Calculated properties

PBEsol gives tetragonal BaSrTa₂N₂Se₄ (I4mm) a formation enthalpy of -1.1 eV/atom. r²SCAN+rVV10 gives CdB2GeO6 (R-3) a formation enthalpy of -2.2 eV/atom. rVV10 gives orthorhombic Pb₄SnTe₅ (Immm) (remark: doubtful: it includes the strain energy of another functional's geometry) a formation enthalpy of -0.4 eV/atom. r2SCAN gives Mg2Ru2O8ClF (Cm) a formation enthalpy of -1.5 eV/atom. MACE-MPA-0+D3(BJ) (machine-learned potential) gives CaCdSn3O8 (Cm) a formation enthalpy of -2.0 eV/atom. PET-MAD-S 1.6 (machine-learned potential) gives orthorhombic AgAu₂Cu₅ (Cmmm) a formation enthalpy of 0.0 eV/atom. r2SCAN gives tetragonal Y₃IrZn₂ (P4/mmm) a formation enthalpy of -0.6 eV/atom. r2SCAN predicts that gamma-HAlO₂ (Cmc2₁) (remark: doubtful: it includes the strain energy of another functional's geometry) has a formation enthalpy of -2.5 eV/atom. Experiment gives it a formation enthalpy of -995.3 kJ/mol (powder, high-temperature oxide-melt calorimetry). r2SCAN predicts that rhombohedral SrIrCuZn (R3m) has a formation enthalpy of -0.2 eV/atom. SG4 gives monoclinic Ge₂BiGaTe₅ (Cm) a formation enthalpy of -0.1 eV/atom. HSE06 gives trigonal Ga₃Al₃N₄As₂ (P3m1) (remark: doubtful: it includes the strain energy of another functional's geometry) a formation enthalpy of -0.4 eV/atom. HSE06 predicts that BaAu3Ga (I4mm) (remark: doubtful: it includes the strain energy of another functional's geometry) has a formation enthalpy of -0.6 eV/atom. PBEsol predicts that orthorhombic MgCdZnTe₃ (Imm2) has a formation enthalpy of -0.5 eV/atom. PBEsol predicts that triclinic Ag₈Sn₃Ge (P1) has a formation enthalpy of 0.0 eV/atom. r2SCAN predicts that ZrPtAl (P-62m) (remark: doubtful: it relaxed to a cell whose proportions differ from the given one's by over 8%) has a formation enthalpy of -1.2 eV/atom. SOGGA gives TiSiO4 (I41md) a formation enthalpy of -2.9 eV/atom.